GeSi3 (R3m) by GFN1-xTB (tight binding) → V/N 23 Å³ per atom
PdFe2MnB2 (Cmm2), (100) in-plane biaxial strain of +3% by DFT-PBEsol → V/N 10 Å³ per atom
Ni3IrSi8 (Cmmm) by DFT-PBE → formation energy -0.4 eV/atom
Si4Ge3C (P-43m) by DFT (LDA) (remark: doubtful) → DOS near EF (about ±0.2 eV) 0.058 states/eV per atom
palladium monosilicide (P213) by DFT-PBEsol → ρ_calc 7.971 g cm⁻³, mean NN distance 2.557 angstrom, lattice constant a 4.822 angstrom, mean distance between the palladium site and the 13 closest atoms 2.768 angstrom; vs expt.: PdSi (MnP type, Pnma): density 7.76 g/cm³
TiMoCN (Pm) by MACE-MPA-0 (machine-learned potential) → Debye temperature derived from elastic moduli 636.0 K
hexagonal lanthanum oxysulfide, (0001) in-plane biaxial strain of +1.5% by DFT-PBE → V/N 20 Å³ per atom; vs expt.: unstrained La2O2S (P-3m1): volume 19.70 Å³/atom (diffraction)
Sn3SSeTe (P3m1) by DFT (LDA) (remark: doubtful) → VRH shear modulus G 33.79 GPa, polycrystalline Young's modulus (Hill) 85.25 GPa, C11 104.3 GPa, C12 31.24 GPa, C13 46.00 GPa, C33 81.65 GPa
Ti3Se2O4 (C2), (001) in-plane biaxial strain of +1.5% by DFT-PBE → V/N 26 Å³ per atom
TaTiO4 (Pmn21), (100) in-plane biaxial strain of +2% by LAK → DOS near EF (about ±0.4 eV) 0.391 states/eV per atom, spin polarization ratio near the Fermi energy 57.48 %, largest single-site spin moment (m_max) 0.487 Bohr magnetons
tetragonal tungsten disilicide (I4/mmm) by WC → DOS near EF (about ±0.2 eV) 0.086 states/eV per atom, relative energy E_rel (reference: P6222 structure) -67.89 meV per atom
Cs2KSbI6 (Fm-3m) by DFT-PBEsol → directionally averaged hole effective mass (harmonic mean) 3.285 m0